{"compound": "Ga2O3", "space_group": "R-3", "method": "DFT (r2SCAN)", "elastic constant C33 [GPa]": 257.5, "elastic constant C44 [GPa]": 69.13, "Poisson's ratio (Hill average)": 0.284, "longitudinal speed of sound in a polycrystal [km/s]": 7.144, "transverse speed of sound in a polycrystal [km/s]": 3.922, "elastic Debye temperature [K]": 600.6, "observed": "Ga2O3 (C2/m): Debye temperature = 562 K (single crystal, from elastic constants measured by resonant ultrasound spectroscopy); Ga2O3 (β, C2/m): Poisson's ratio = 0.295 (298 K, Voigt average of measured single-crystal stiffnesses)"}
{"compound": "Li2CdPbO4", "space_group": "I-42m", "method": "DFT (PBEsol)", "elastic constant C33 [GPa]": 43.28, "elastic constant C44 [GPa]": 29.91, "Poisson's ratio (Hill average)": 0.338, "longitudinal speed of sound in a polycrystal [km/s]": 3.662, "transverse speed of sound in a polycrystal [km/s]": 1.811, "elastic Debye temperature [K]": 259.9}
{"compound": "Sc3S2", "space_group": "R-3m", "method": "DFT-LDA", "elastic constant C33 [GPa]": 167.8, "elastic constant C44 [GPa]": 52.57, "Poisson's ratio (Hill average)": 0.281, "longitudinal speed of sound in a polycrystal [km/s]": 6.751, "transverse speed of sound in a polycrystal [km/s]": 3.724, "elastic Debye temperature [K]": 468.9}
{"compound": "CaOs2Al3", "space_group": "P4/mmm", "method": "DFT (PBEsol)", "elastic constant C33 [GPa]": 149.5, "elastic constant C44 [GPa]": 83.79, "Poisson's ratio (Hill average)": 0.253, "longitudinal speed of sound in a polycrystal [km/s]": 5.013, "transverse speed of sound in a polycrystal [km/s]": 2.881, "elastic Debye temperature [K]": 375.5}
{"compound": "MgSc2ZrO", "space_group": "P4/mmm", "method": "hybrid DFT (HSE06)", "elastic constant C33 [GPa]": 173.7, "elastic constant C44 [GPa]": 67.31, "Poisson's ratio (Hill average)": 0.252, "longitudinal speed of sound in a polycrystal [km/s]": 6.662, "transverse speed of sound in a polycrystal [km/s]": 3.834, "elastic Debye temperature [K]": 485.0}
{"compound": "trigonal HfMoInN", "space_group": "#164", "method": "DFT (PBEsol)", "elastic constant C33 [GPa]": 268.9, "elastic constant C44 [GPa]": 98.46, "Poisson's ratio (Hill average)": 0.322, "longitudinal speed of sound in a polycrystal [km/s]": 4.864, "transverse speed of sound in a polycrystal [km/s]": 2.492, "elastic Debye temperature [K]": 333.8}
{"compound": "trigonal Ge₂S₂SeTe", "space_group": "#156", "method": "rVV10", "elastic constant C33 [GPa]": 40.64, "elastic constant C44 [GPa]": 5.96, "Poisson's ratio (Hill average)": 0.360}
{"compound": "trigonal Cu₂Au₇", "space_group": "#162", "method": "hybrid DFT (HSE06)", "elastic constant C33 [GPa]": 201.0, "elastic constant C44 [GPa]": 29.54, "highest zone-centre vibration of the computed cell [cm⁻¹]": 164.6, "Poisson's ratio (Hill average)": 0.436, "longitudinal speed of sound in a polycrystal [km/s]": 3.151, "transverse speed of sound in a polycrystal [km/s]": 1.063}
{"compound": "hexagonal Zn₄Pt₂GaSi", "space_group": "#187", "method": "DFT (PBEsol)", "elastic constant C33 [GPa]": 264.6, "elastic constant C44 [GPa]": 34.76, "Poisson's ratio (Hill average)": 0.344, "longitudinal speed of sound in a polycrystal [km/s]": 4.517, "transverse speed of sound in a polycrystal [km/s]": 2.200, "elastic Debye temperature [K]": 297.5}
{"compound": "V₂CSn MAX phase", "method": "SOGGA11", "elastic constant C33 [GPa]": 229.2, "elastic constant C44 [GPa]": 69.38, "Poisson's ratio (Hill average)": 0.274, "longitudinal speed of sound in a polycrystal [km/s]": 5.741, "transverse speed of sound in a polycrystal [km/s]": 3.204, "elastic Debye temperature [K]": 438.4}
{"compound": "tetragonal Al₂SiS", "space_group": "#122", "method": "DFT (PBEsol)", "elastic constant C33 [GPa]": 103.1, "elastic constant C44 [GPa]": 42.68, "Poisson's ratio (Hill average)": 0.293, "longitudinal speed of sound in a polycrystal [km/s]": 7.168, "transverse speed of sound in a polycrystal [km/s]": 3.880, "elastic Debye temperature [K]": 463.5}
{"compound": "tetragonal Cs₂CaCdP₂", "space_group": "#115", "method": "N12", "elastic constant C33 [GPa]": 16.88, "elastic constant C44 [GPa]": 11.32, "Poisson's ratio (Hill average)": 0.198, "longitudinal speed of sound in a polycrystal [km/s]": 2.951, "transverse speed of sound in a polycrystal [km/s]": 1.811, "elastic Debye temperature [K]": 189.8}
{"compound": "trigonal CaMg₂As₂O₈", "space_group": "#147", "method": "hybrid DFT (HSE06)", "elastic constant C33 [GPa]": 116.5, "elastic constant C44 [GPa]": 22.17, "Poisson's ratio (Hill average)": 0.340, "longitudinal speed of sound in a polycrystal [km/s]": 6.088, "transverse speed of sound in a polycrystal [km/s]": 2.995, "elastic Debye temperature [K]": 408.8}
{"compound": "LaSnN", "space_group": "P4/nmm", "method": "hybrid DFT (HSE06)", "elastic constant C33 [GPa]": 35.84, "elastic constant C44 [GPa]": 0.67, "Poisson's ratio (Hill average)": 0.402}
{"compound": "Ta2HfC2Si", "space_group": "I4mm", "method": "hybrid DFT (HSE06)", "elastic constant C33 [GPa]": 319.2, "elastic constant C44 [GPa]": 87.28, "Poisson's ratio (Hill average)": 0.249, "longitudinal speed of sound in a polycrystal [km/s]": 5.617, "transverse speed of sound in a polycrystal [km/s]": 3.246, "elastic Debye temperature [K]": 440.4}
{"compound": "Li3WO3F3", "space_group": "R3", "method": "DFT (PBEsol)", "elastic constant C33 [GPa]": 125.6, "elastic constant C44 [GPa]": 27.56, "highest zone-centre vibration of the computed cell [cm⁻¹]": 927.1, "Poisson's ratio (Hill average)": 0.270, "longitudinal speed of sound in a polycrystal [km/s]": 4.692, "transverse speed of sound in a polycrystal [km/s]": 2.634}
{"compound": "trigonal Ba₂SCl₂", "space_group": "#164", "method": "rVV10", "elastic constant C33 [GPa]": 42.28, "elastic constant C44 [GPa]": 22.41, "Poisson's ratio (Hill average)": 0.324}
{"compound": "tetragonal Cs₄KF₅", "space_group": "#79", "method": "DFT (PBEsol)", "elastic constant C33 [GPa]": 41.41, "elastic constant C44 [GPa]": 8.46, "Poisson's ratio (Hill average)": 0.303, "longitudinal speed of sound in a polycrystal [km/s]": 2.988, "transverse speed of sound in a polycrystal [km/s]": 1.589, "elastic Debye temperature [K]": 181.0}
{"compound": "Lu2Ru3Pt", "space_group": "R-3m", "method": "DFT (r2SCAN)", "elastic constant C33 [GPa]": 302.4, "elastic constant C44 [GPa]": 83.67, "Poisson's ratio (Hill average)": 0.335, "longitudinal speed of sound in a polycrystal [km/s]": 4.589, "transverse speed of sound in a polycrystal [km/s]": 2.284, "elastic Debye temperature [K]": 295.3}
{"compound": "rhombohedral SrIn₂P₂", "space_group": "#166", "method": "DFT (PBEsol)", "elastic constant C33 [GPa]": 103.5, "elastic constant C44 [GPa]": 33.13, "Poisson's ratio (Hill average)": 0.240, "longitudinal speed of sound in a polycrystal [km/s]": 4.594, "transverse speed of sound in a polycrystal [km/s]": 2.687, "elastic Debye temperature [K]": 300.7}
{"compound": "tetragonal Sc₂RuPt", "space_group": "#123", "method": "DFT (PBEsol)", "elastic constant C33 [GPa]": 269.1, "elastic constant C44 [GPa]": 63.86, "Poisson's ratio (Hill average)": 0.307, "longitudinal speed of sound in a polycrystal [km/s]": 5.101, "transverse speed of sound in a polycrystal [km/s]": 2.689, "elastic Debye temperature [K]": 351.9}
{"compound": "trigonal TiPtS₂Se₂", "space_group": "#164", "method": "HSE06+D3(BJ)", "elastic constant C33 [GPa]": 47.16, "elastic constant C44 [GPa]": 24.14, "Poisson's ratio (Hill average)": 0.232}
{"compound": "hexagonal BaTiAs₂", "space_group": "#194", "method": "DFT (PBEsol)", "elastic constant C33 [GPa]": 126.2, "elastic constant C44 [GPa]": 56.27, "Poisson's ratio (Hill average)": 0.282, "longitudinal speed of sound in a polycrystal [km/s]": 4.411, "transverse speed of sound in a polycrystal [km/s]": 2.429, "elastic Debye temperature [K]": 281.1}
{"compound": "tetragonal RuNiCu₄", "space_group": "#123", "method": "DFT (PBEsol)", "elastic constant C33 [GPa]": 239.5, "elastic constant C44 [GPa]": 112.4, "Drude plasma energy (mean over directions) [eV]": 5.578, "Drude plasma energy (in the basal plane) [eV]": 6.218, "Drude plasma energy (along c) [eV]": 4.003, "resistivity times mean free path, ρλ (mean over directions) [10⁻¹⁶ Ω m²]": 7.852}
{"compound": "ZrRuZn", "space_group": "P-62m", "method": "DFT (PBEsol)", "elastic constant C33 [GPa]": 193.3, "elastic constant C44 [GPa]": 58.91, "Poisson's ratio (Hill average)": 0.361, "longitudinal speed of sound in a polycrystal [km/s]": 5.102, "transverse speed of sound in a polycrystal [km/s]": 2.381, "elastic Debye temperature [K]": 315.4}
{"compound": "trigonal Hf₄Al₂CB", "space_group": "#164", "method": "DFT (PBEsol)", "elastic constant C33 [GPa]": 241.4, "elastic constant C44 [GPa]": 89.83, "Poisson's ratio (Hill average)": 0.215, "longitudinal speed of sound in a polycrystal [km/s]": 5.022, "transverse speed of sound in a polycrystal [km/s]": 3.027, "elastic Debye temperature [K]": 388.5}
{"compound": "trigonal Ca₂Au₂AsBi", "space_group": "#156", "method": "DFT (PBEsol)", "elastic constant C33 [GPa]": 67.29, "elastic constant C44 [GPa]": 34.56, "Poisson's ratio (Hill average)": 0.314, "longitudinal speed of sound in a polycrystal [km/s]": 3.320, "transverse speed of sound in a polycrystal [km/s]": 1.729, "elastic Debye temperature [K]": 201.9}
{"compound": "Ba5In", "space_group": "P4/mmm", "method": "HSE12", "elastic constant C33 [GPa]": 14.65, "elastic constant C44 [GPa]": 8.35, "Poisson's ratio (Hill average)": 0.210, "longitudinal speed of sound in a polycrystal [km/s]": 2.330, "transverse speed of sound in a polycrystal [km/s]": 1.411, "elastic Debye temperature [K]": 119.4}
{"compound": "CoNiSn4", "space_group": "P4/mmm", "method": "DFT (PBEsol)", "elastic constant C33 [GPa]": 175.3, "elastic constant C44 [GPa]": 40.73, "Drude plasma energy (mean over directions) [eV]": 5.041, "Drude plasma energy (in the basal plane) [eV]": 5.214, "Drude plasma energy (along c) [eV]": 4.676, "resistivity times mean free path, ρλ (mean over directions) [10⁻¹⁶ Ω m²]": 15.32}
{"compound": "tetragonal Li₂CuBiS₄", "space_group": "#121", "method": "DFT (PBEsol)", "elastic constant C33 [GPa]": 48.30, "elastic constant C44 [GPa]": 17.39, "highest zone-centre vibration of the computed cell [cm⁻¹]": 388.3, "Poisson's ratio (Hill average)": 0.359, "longitudinal speed of sound in a polycrystal [km/s]": 3.827, "transverse speed of sound in a polycrystal [km/s]": 1.793}
{"compound": "tetragonal Zr₄CN", "space_group": "#119", "method": "DFT (PBEsol)", "elastic constant C33 [GPa]": 249.1, "elastic constant C44 [GPa]": 97.12, "Drude plasma energy (mean over directions) [eV]": 3.812, "Drude plasma energy (in the basal plane) [eV]": 3.651, "Drude plasma energy (along c) [eV]": 4.113, "resistivity times mean free path, ρλ (mean over directions) [10⁻¹⁶ Ω m²]": 14.61}
{"compound": "CaLaNi2As2", "space_group": "P-3m1", "method": "DFT (PBEsol)", "elastic constant C33 [GPa]": 111.7, "elastic constant C44 [GPa]": 44.81, "Poisson's ratio (Hill average)": 0.290, "longitudinal speed of sound in a polycrystal [km/s]": 4.840, "transverse speed of sound in a polycrystal [km/s]": 2.632, "elastic Debye temperature [K]": 325.7}